NaBiS₂ (I4₁/amd); DFT (r2SCAN); enthalpy of formation -0.85 eV per atom
V₂FeB₂H (P4/mbm); DFT (r2SCAN); enthalpy of formation -0.53 eV per atom
Ba₂Sn₃O₇(OH)₂ (P1̄); r2SCAN+rVV10; enthalpy of formation -2.07 eV per atom
LiV2OF7 (Imm2); r2SCAN+U; enthalpy of formation -2.94 eV per atom
TiCd (Pm-3m), no spin; DFT (r2SCAN); enthalpy of formation 0.07 eV per atom
Sr2YTaO6 (I4/m); hybrid DFT (HSE06); enthalpy of formation -3.27 eV per atom
V₄Si₂O₁₁ (P1); r2SCAN+U; enthalpy of formation -2.68 eV per atom
TaNiIr (Imm2); DFT (r2SCAN); enthalpy of formation -0.46 eV per atom
Zn₂P₂S₆ (P1̄); r2SCAN+rVV10; enthalpy of formation -0.53 eV per atom
TlGaCl4 (I41/a); optB86b-vdW; enthalpy of formation -1.30 eV per atom
La3Cu3As4 (I-43d); DFT (r2SCAN); enthalpy of formation -1.03 eV per atom
Te₆BrCl₂ (C2/m); r2SCAN+rVV10; enthalpy of formation -0.27 eV per atom
Sc₅Sb₃ (P6₃/mcm); DFT-PBEsol; enthalpy of formation -0.93 eV per atom; vs experimental value: Sc5Sb3 (Pnma): formation enthalpy = -763 kJ/mol (give or take 0.029, at 298 K, by direct synthesis calorimetry)
Ba4NiRe2O12 (R3m); r2SCAN+U; enthalpy of formation -2.54 eV per atom
FePtGe₂ (C2/m); DFT (r2SCAN); enthalpy of formation -0.17 eV per atom
Fe₂MnGa (P4/mmm); DFT (r2SCAN); enthalpy of formation -0.11 eV per atom
Tl₃CrS₄ (I4̄3m); DFT (r2SCAN); enthalpy of formation -0.54 eV per atom
FeO(SO₄) (C2/c); r2SCAN+U; enthalpy of formation -1.34 eV per atom
FeS (R3m); r2SCAN+rVV10; enthalpy of formation -0.45 eV per atom; vs experimental value: FeS (pyrrhotite): formation enthalpy = -100.96 kJ/mol, or -0.52319 eV/atom (298.15 K)
SrCdFe₂O₆ (P2₁); DFT (r2SCAN); enthalpy of formation -1.78 eV per atom
LiYZr₂O₆ (Pmn2₁); DFT (r2SCAN); enthalpy of formation -3.48 eV per atom
NbReSi₄ (Cmmm); DFT (r2SCAN); enthalpy of formation -0.42 eV per atom
PbZnTeO₆ (P312); DFT (r2SCAN); enthalpy of formation -1.07 eV per atom
BaCO3 (I41); hybrid DFT (HSE06); enthalpy of formation -2.21 eV per atom; vs experimental value: BaCO3 (Pnma): formation enthalpy = -1216 kJ/mol (298 K)